DFT results

| crystal | space group | system | theory | volume [Å³ per atom] | measured |
|---|---|---|---|---|---|
| HgSO4 | F-43m | - | DFT (PBE) | 25.6 | HgSO4 (Pmn21): volume = 12.59 Å³/atom (diffraction) |
| In2NSb | P3m1 | - | DFT (r2SCAN) | 24.0 | - |
| Ir3La | R-3m | biaxially strained by +0.8% in the (0001) plane | PET-MAD-S 1.6 (machine-learned potential) | 18.8 | - |
| Mo4TaTi | Amm2 | - | EAM (force field) | 16.2 | - |
| FeLi5Ni4O10 | R-3m | - | PBE+U | 8.8 | - |
| Ag2BrF | P4/mmm | - | PET-MAD-S 1.6 (machine-learned potential) | 19.8 | - |
| BaMg2Bi2 | P-3m1 | - | PBE+D3(BJ) | 33.4 | volume = 33.63 Å³/atom (diffraction) |
| Cr2SiO4 | Fddd | +3% uniaxial strain along [001] | SevenNet-l3i5 (machine-learned potential) | 11.8 | unstrained Cr2SiO4 (Fddd): volume = 10.89 Å³/atom (diffraction) |
| AlGaIn2N4 | I-42m | - | PET-MAD-S 1.6 (machine-learned potential) | 13.1 | - |
| Co4N | Pm-3m | - | DFT (PBE) | 10.4 | - |
| AlOs2V | Fm-3m | - | MACE-MPA-0 (machine-learned potential) | 13.6 | - |
| B1 potassium fluoride | - | - | DFT (PBE) | 19.9 | volume = 19.11 Å³/atom (diffraction) |
| Cd3Ge2Pt3 | Pmm2 | - | DFT (PBEsol) | 18.0 | - |
| fluorite-type lutetium dihydride | - | - | PET-OMAD-S (machine-learned potential) | 10.2 | volume = 10.62 Å³/atom (diffraction) |
| MgO3Zn2 | Cm | - | DFT (PBE) | 12.3 | - |
| AlPbZn | P4mm | - | DFT (PBEsol) | 22.1 | - |